1. YBi5Sc2O12 in P1: PBEsol volume 15 Å³ per atom
2. Cd4ZnO5 in R3m: MACE-MPA-0 (machine-learned potential) volume 16 Å³ per atom
3. Fe5Ni7 in No. 65: r2SCAN volume 11 Å³ per atom
4. WHfS4 in No. 12: rVV10 volume 20 Å³ per atom
5. TiAg2Al in Fm-3m: vdW-DF2 volume 18 Å³ per atom
6. tetragonal CsAuBr3 perovskite: PBEsol volume 33 Å³ per atom
7. BaCdCu4O6 in No. 12: BLYP volume 15 Å³ per atom
8. BaPbCr2O8 in I-4: HSE06 volume 15 Å³ per atom
9. Fe5Si in No. 164: PET-OMat-S (machine-learned potential) volume 11 Å³ per atom
10. SrAg2SnS4 in No. 23: PET-OMat-S+D3(BJ) (machine-learned potential) volume 23 Å³ per atom
11. PdSn in No. 194: PET-MAD-S 1.6 (machine-learned potential) volume 20 Å³ per atom; vs experiment: PdSn (Pnma): volume 18.74 Å³/atom (diffraction)
12. Nb4Mo in No. 87: r2SCAN volume 17 Å³ per atom